Computed values

Formula & Space group & Case & Method & Remark & Result & experiment \\
\hline
ordered Cd0.8Hg0.2S & I-4 & - & MACE-MPA-0 (machine-learned potential) & - & E_form -0.54 eV atom⁻¹ & - \\
hcp platinum & - & - & rSCAN & - & mean Fermi velocity ⟨v_F⟩ 4.073 10⁵ m/s & - \\
Tc2N3F3 & C2 & - & PBE & doubtful & DOS within ~0.2 eV of E_F 0.119 states/eV per atom & - \\
PtTa4C4Sn & P3m1 & - & MACE-MPA-0 (machine-learned potential) & - & C44 9.05 GPa; polycrystalline Poisson's ratio ν (Hill average) 0.457; longitudinal acoustic velocity (polycrystalline average) 3.467 km/s; polycrystalline transverse sound velocity 0.976 km/s; Debye temperature derived from elastic moduli 132.3 K & - \\
monoclinic WO3 & P21/c & - & r2SCAN & - & lattice parameter a 7.556 Å; b 7.388 Å; lattice constant c 7.741 Å; density 7.128 g/cm³; average nearest-neighbor distance ⟨d_NN⟩ 1.802 Å; angle between the a and c axes of the conventional cell 91.13 degrees & a = 7.297, b = 7.528, c = 7.68 Å (monoclinic, powder, P21/n setting, XRD Rietveld refinement, on the paper's own axes), density 7.27 g/cm³ (X-ray density) \\
CuNb & Pm-3m & - & revPBE & - & atomic volume 15.5 Å^3/atom & - \\
YSc4InN6 & Cm & -3% uniaxial strain along [010] & PET-OMAD-S+D3(BJ) (machine-learned potential) & - & atomic volume 11.4 Å^3/atom & - \\
LaAu & Cmcm & at 0.5 GPa & PBEsol & - & atomic volume 26.4 Å^3/atom & - \\
In3AsSb2 & I-4m2 & - & PET-MAD-S 1.6 (machine-learned potential) & - & lowest q = 0 optical phonon frequency ν_opt (minus sign if imaginary) 45.25 cm⁻¹ & - \\
HfSnSeS3 & - & 2D sheet, +1.6% uniaxial strain in its plane, at right angles to a shortest lattice vector & revPBE & - & electron affinity 6.09 eV & - \\
Y9Sc2InN12 & C2/m & - & PBE & doubtful & CBM effective mass 0.26 m_0 & - \\
SnGe3Se3Te & Pm & - & PBE & doubtful: it includes the strain energy of another functional's geometry & E_form -0.22 eV atom⁻¹ & - \\